Computed values

B4 MgSe, under 6 GPa; GGA-PBE; volume per atom: 25 Å3/atom
bcc Li, (001) in-plane biaxial strain of -4.5%, no out-of-plane cell relaxation; GGA-PBEsol; average distance from each atom to its closest neighbor: 2.886 Å; shortest bond length from Li to its first coordination sphere: 2.886 Å; first-shell Li bond distance (max.): 2.886 Å
TiTaSi2 [P4/mmm, no. 123]; DFT-LDA (remark: doubtful); avg. Fermi velocity vF: 4.519 10⁵ m/s
cubic RuSe2, under 4.5 GPa; HSE06@PBE; calculated lowest direct bandgap: 1.106 eV
PdTe2 [P-3m1]; SevenNet-0 (machine-learned potential) (remark: without LO-TO splitting); highest Γ-point phonon frequency: 122 cm⁻¹
Cu [Fm-3m], +1.6% biaxial strain in the (001) plane; GFN1-xTB (tight binding); volume per atom: 14 Å3/atom [measured: unstrained Cu (Fm-3m): volume 11.50 Å³/atom (diffraction)]
body-centered cubic Mo, under 7.5 GPa; WC; D(E) averaged from about 0.2 eV below to about 0.2 eV above EF: 0.616 states/eV per atom; avg. Fermi velocity vF: 8.172 10⁵ m/s; direction-averaged ωp: 9.142 eV; direction-averaged ρλ: 5.625 10⁻¹⁶ Ω m² [measured: Mo (Im-3m): product of resistivity and mean free path 6.2 10⁻¹⁶ Ω m² (film, 295 K, by Fuchs' model, Fuchs-Sondheimer fit of resistivity against thickness); Mo (Im-3m) at ambient pressure: plasma energy 7.5 eV]
auricupride (AuCu3); GGA-PBEsol; single-crystal elastic constant C44: 80.15 GPa; VRH Poisson's ratio: 0.352; isotropic aggregate VP: 4.425 km/s; polycrystalline transverse sound velocity: 2.116 km/s; Debye temperature derived from elastic moduli: 302.8 K [measured: C44 66.3 GPa (single crystal), Debye temperature 285 K (ordered L1_2, calorimetric)]